Y2Cu3 (Cmce) by r²SCAN => B0 84 GPa
GaBS3 (R-3c) by r²SCAN => B0 82 GPa
scheelite-type RbOsO4 by r²SCAN => B0 22 GPa
BiRuO4 (C2) by r2SCAN+rVV10 => B0 89 GPa
Cu3V4O12 (Im-3) by r²SCAN => B0 243 GPa
ordered Hf0.75Ti0.25C (Pm-3m) by r²SCAN => B0 245 GPa
NaOsO3 (R-3) by r²SCAN => B0 88 GPa [measured: NaOsO3 (orthorhombic perovskite, Pnma): bulk modulus = 152 GPa (synchrotron XRD compression to 41 GPa)]
Mn2Ni2GeSb (I-42d) by r²SCAN => B0 114 GPa
rock salt zirconium nitride by r²SCAN => B0 264 GPa [measured: bulk modulus = 249 GPa (cubic rocksalt)]
SrHgSn (P63mc) by r2SCAN+rVV10 => B0 44 GPa
LiFe(SO4)F (P-1) by r2SCAN+U => B0 78 GPa
gallium monoxide (Pnma) by r2SCAN+rVV10 => B0 102 GPa
Al4Mo6O15 (R-3c) by r2SCAN+U => B0 217 GPa
RuIr11 (Cmmm) by r²SCAN => B0 377 GPa
Cs2Au3 (Immm) by r²SCAN => B0 33 GPa
Zr3Fe3Ga2Si (P-62m) by r²SCAN => B0 125 GPa
LuCoC (P4/mmm) by r²SCAN => B0 145 GPa
Fe5Ir7 (Cmmm) by r²SCAN => B0 263 GPa
YMgZrN3 (C2/m) by r²SCAN => B0 180 GPa
KTlBiF6 (P21/c) by r²SCAN => B0 33 GPa
MgW2CN2 (P63/mmc) by r²SCAN => B0 314 GPa
CdAlBiSe (P3m1) by r2SCAN+D4 => B0 48 GPa
Ti9Co8Sn3C6 (P4/mmm) by r²SCAN => B0 196 GPa
Cr3Si4O12 (P21) by r2SCAN+U+rVV10 => B0 140 GPa